Simulation summary

Within r2SCAN meta-GGA, DyLaGe in I4/mmm, #139 (remark: 4f moments left out) is found to have a net spin moment of 0.27 μB/atom.
Ga₂Ca₃P₄ in Pnnm, #58 was studied in HSE06 hybrid DFT, where its computed E_g equals 1.32 eV.
molybdenum trioxide in P4/ncc, #130 was studied in r2SCAN+U+rVV10, where its volume per atom equals 13.3 Å³ per atom. As measured, MoO3 (Pnma) has a volume of 12.69 Å³/atom (diffraction).
Sn₃CdCu₂S₈ in P4₃32, #212 (spin-unpolarized) was studied in r2SCAN+rVV10, where its formation enthalpy equals -0.54 eV per atom.
Within r2SCAN meta-GGA, RhNb in Pmma, #51 is found to have a net spin moment of 0.00 μB/atom.
CuIn2Sn2 in P4bm was studied in r2SCAN meta-GGA, where its formation enthalpy equals 0.04 eV per atom.
Within r2SCAN meta-GGA, Ga₂PdLa₆(101̄0) surface in P6̄2m, #189 is found to have a WF of 2.49 eV.
Within r2SCAN meta-GGA, Ti₃Zn₂O₈ in P1̄, #2 is found to have a modulus of rigidity of 79 GPa and a Young modulus of 210 GPa.